With DFT (r2SCAN), we obtain for Co3InSnS2 in R-3m a volume of 15.4 Å³ per atom.
Calculations on Cl3 Cs3 I6 Sb2 in #164 with HSEsol yield a net magnetic moment of 0.00 μB per atom.
Calculations on Ag3PSe4 in I-42m with r2SCAN+rVV10 yield a computed band gap of 0.62 eV.
Calculations on B3 Er1 O6 in #146 with DFT (PBE) (remark: 4f moments left out) yield a net magnetic moment of 0.00 μB per atom.
With DFT (r2SCAN), we obtain for Cu3 Te4 V1 in #42 a density of 6.16 g/cm³, an energy above competing phases of 70 meV/atom and a cohesive energy of 3.41 eV/atom.
With r2SCAN+U, we obtain for Mn1 O16 Ta2 Ti5 in #47 a density of 5.78 g/cm³ and an energy above competing phases of 36 meV/atom.
With DFT (r2SCAN), we obtain for cubic Laves phase HfCo2 a formation energy of -0.28 eV per atom. In experiments on it, the formation enthalpy is -0.408 eV per atom (by direct synthesis calorimetry).
Calculations on As2 Ge1 Te4 in #160 with r2SCAN+rVV10 yield a volume of 27.8 Å³ per atom.
Calculations on Cs1 La1 S2 in #194 with r2SCAN+rVV10 yield a volume of 32.5 Å³ per atom.
Calculations on Cu3FeS8 in R-3 with DFT (PBE) yield a net magnetic moment of 0.00 μB per atom.
With r2SCAN+U, we obtain for Li2 Ni1 O3 in #12 (no spin) a formation energy of -1.60 eV per atom.
With DFT (r2SCAN), we obtain for ilmenite-type LiAsO3 in R-3 a formation energy of -1.72 eV per atom.
With r2SCAN+rVV10, we obtain for Cl2 Gd1 in #194 a largest atomic moment of 7.30 μB, a magnetisation of 0.00 T and a lead of parallel spins over the best other order of -1.5 meV per magnetic atom.
With hybrid DFT (HSE06), we obtain for Cl3 K2 Tl1 in #71 a computed least direct gap of 4.85 eV.
Calculations on Al2 Mg1 Se4 in #166 with a learned potential, on a structure that the potential relaxed and DFT didn't yield a volume by a learned potential, on a structure that it relaxed and DFT didn't of 22.85 Å³ per atom, a formation energy by a learned potential, on a structure that it relaxed and DFT didn't of -0.654 eV per atom and an energy above rivals by a learned potential, on a structure that it relaxed and DFT didn't of 559 meV per atom.
With DFT (r2SCAN), we obtain for Ag1 Au1 Mn4 in #123 a net magnetic moment of 0.00 μB per atom.